Computed values

According to HSE06, BaSrHfTiO6 [F-43m, #216] (5 GPa) has a calculated band gap of 4.10 eV.
According to GFN1-xTB (tight binding), α-Ti [P63/mmc] (+1.8% shear strain between [0001] and [1-100]) (remark: without LO-TO splitting) has a top optical phonon of 305 cm-1.
At the WC level, BST50 [Fm-3m, #225] ((001) plane strained biaxially by +1.5%) shows a volume of 12.5 Å³/atom.
At the PET-OMat-S (machine-learned potential) level, TiRu3O8 [Immm, #71] ((001) plane strained biaxially by -0.8%) shows an energy relative to the unstrained cell of 2.386 meV/atom and a mean in-plane stress, positive in tension of -4.567 GPa.
At the PBE level, NaLaZr2O6 [P4/mmm, #123] (at the lattice parameters of NaLaTi2O6) shows a mean electron mass of 0.50 m_e.
At the optB88-vdW level, alpha-tin (remark: without LO-TO splitting) shows a top optical phonon of 163 cm-1. When Sn (diamond cubic (alpha-Sn), Fd-3m) is measured, the highest zone-centre phonon is 198 cm⁻¹ (film, 300 K, Raman spectroscopy).
At the EAM (force field) level, gold [Fm-3m, #225] shows a shear modulus (Hill average) of 30.07 GPa, a Young's modulus (Hill average) of 84.43 GPa, an elastic constant C11 of 168.8 GPa, an elastic constant C12 of 135.3 GPa and an elastic constant C44 of 44.49 GPa. Experiment gives Au (Fm-3m) a shear modulus of 27.6 GPa (polycrystal, wire, torsional vibration), a Young's modulus of 79 GPa (fcc, 293 K, annealed), a C11 of 191 GPa (cubic, 298 K), a C12 of 157 GPa (fcc) and a C44 of 42 GPa (fcc, 298 K).
At the PW91 level, rock-salt chromium nitride (remark: not the ground state) shows a density of states within about 0.2 eV of the Fermi level of 1.223 states/eV per atom, a mean Fermi velocity of 2.309 10⁵ m/s, a spin polarisation near the Fermi level of 63.30 % and a largest spin moment on one atom of 1.959 μB. In experiments on it, the ordered moment is 2.4 μB (for Cr, in the orthorhombic phase below the Néel point, by neutron diffraction).
According to PBE0@PBE, a freestanding sheet of WMoSe4 (strained +1% along both in-plane axes) has an electron affinity of 3.29 eV.
According to PBEsol, Bi2ScAlO6 [C2/m, #12] has a volume of 12.4 Å³/atom.
At the PBE+D3(BJ) level, Re4S5Se3 [Cm] shows a density of 8.712 g/cm³, a mean distance to the nearest neighbour of 2.419 Å, a lattice constant a of 25.36 Å, a lattice constant b of 3.056 Å, a lattice constant c of 5.755 Å and a β of the conventional cell of 102.6 °.
According to r²SCAN, BaSrHf2O6 [P4/mmm, #123] (uniaxial strain ∥ [001]: +0.5%) has a mean electron mass of 0.48 m_e.
At the PBEsol level, MgVPCl [P4/mmm, #123] shows a net moment of 0.00 μB/atom.
At the LDA level, Mn2HgCd [Fm-3m, #225] shows a net moment of 0.00 μB/atom.
According to PBE+D3(BJ), Sn2Ge2S7Se [P3m1, #156] (4 GPa) has a change in volume of -8.755 %.
At the r²SCAN level, Li4Ti2SiGeO10 [P-4m2, #115] shows a mean electron mass of 2.46 m_e.
At the PET-MAD-S 1.6 (machine-learned potential) level, HfMo3N4 [P-3m1, #164] (remark: without LO-TO splitting) shows a top optical phonon of 546 cm-1.
At the PBEsol level, Ti6Ni7Ga16 [Fm-3m] (at 4.5 GPa) shows a calculated band gap of 0.00 eV.
According to PBE, a freestanding sheet of MnFeP2Te6 (remark: doubtful) has a work function of 4.50 eV.
According to PBEsol, Ba2TiMoO6 [P4/mmm, #123] has a volume of 12.8 Å³/atom.
According to MACE-MPA-0 (machine-learned potential), Hf3ZrC2N2 [P4mm] has an energy of formation of -1.44 eV/atom.
According to HSE06+D3(BJ), MgZn3S2Se2 [Pm, #6] ([001], [100] shear strain component = +3.6%) has a calculated smallest direct gap of 2.712 eV.
According to PBEsol, Y2Sc2GaN5 [R3m, #160] (-3% biaxial strain parallel to (0001), zero out-of-plane strain) (remark: doubtful: the gap is so narrow that the bands may be inverted) has a mean electron mass of 0.24 m_e.
At the B3LYP level, periclase (magnesium oxide) (uniaxial strain ∥ [111]: -1.5%) shows a calculated band gap of 6.69 eV. Measurements on unstrained MgO (Fm-3m) find a band gap of 7.8 eV (direct).